r2SCAN predicts that iridium has a V/N of 14 Å^3/atom. When Ir (Fm-3m) is measured, the volume is 14.15 Å³/atom (diffraction).
PET-MAD-S 1.6+D3(BJ) (machine-learned potential) gives ordered CdSe0.5Te0.5 (No. 160) a V/N of 31 Å^3/atom.
PET-OMat-S+D3(BJ) (machine-learned potential) gives YAlGa2N4 (Pm) a V/N of 13 Å^3/atom.
PBEsol predicts that GaIn2P3 (No. 119) has a V/N of 24 Å^3/atom.
PBEsol predicts that Al2Ga2NAs3 (No. 115) has a V/N of 19 Å^3/atom.
PBE predicts that ZnCu2Ni (No. 123) (under uniaxial strain of -3% in the [001] direction) has a V/N of 12 Å^3/atom. When unstrained ZnCu2Ni (P4/mmm) is measured, the volume is 12.01 Å³/atom (diffraction).
PBEsol gives tantalum arsenide (No. 109) a V/N of 17 Å^3/atom.
PBE gives SnGe2S3 (No. 139) a V/N of 22 Å^3/atom.
PET-MAD-S 1.6 (machine-learned potential) gives ordered Sc0.6In0.4N (No. 139) (under biaxial strain of +1.5% in the (001) plane) a V/N of 12 Å^3/atom.
r2SCAN predicts that LuAP (No. 194) has a V/N of 11 Å^3/atom.
PBEsol gives ordered Cd0.2Zn0.8O (No. 8) a V/N of 13 Å^3/atom.
r2SCAN predicts that Sn2Cu5Pd (No. 6) (under uniaxial strain of -0.5% in the [100] direction) has a V/N of 14 Å^3/atom.
PET-OMat-S (machine-learned potential) predicts that ordered Mg0.5Zn0.5O (No. 122) has a V/N of 12 Å^3/atom.
MACE-MPA-0 (machine-learned potential) gives Zn3Al2Ge3N8 (Pm) (-0.8% uniaxial strain along [100]) a V/N of 12 Å^3/atom.
PBE+D3(BJ) predicts that MgCdZn2S4 (Cm) has a V/N of 22 Å^3/atom.
PBEsol gives InSb (Immm) a V/N of 27 Å^3/atom. As measured, InSb (F-43m) has a volume of 33.85 Å³/atom (diffraction).
PBE+D3(BJ) gives Li3SI (No. 146) a V/N of 20 Å^3/atom.
PBE gives NbBiLi2O6 (No. 38) a V/N of 15 Å^3/atom.
GFN1-xTB (tight binding) gives GeTi3O8 (No. 160) (under biaxial strain of +1.2% in the (0001) plane) a V/N of 21 Å^3/atom.
PBE predicts that AuIrGe2 (No. 31) has a V/N of 17 Å^3/atom.
GFN1-xTB (tight binding) predicts that Ti4WC5 (No. 166) (under uniaxial strain of +2.4% in the [0001] direction) has a V/N of 10 Å^3/atom.
PBE+U predicts that BiCoNaO4 (No. 95) has a V/N of 13 Å^3/atom.
PBE gives NiAgF4 (No. 65) a V/N of 14 Å^3/atom.
PBE predicts that AgTi3 (No. 221) (under biaxial strain of -2% in the (001) plane) has a V/N of 17 Å^3/atom. Measurements on unstrained AgTi3 (P4/mmm) find a volume of 17.31 Å³/atom (diffraction).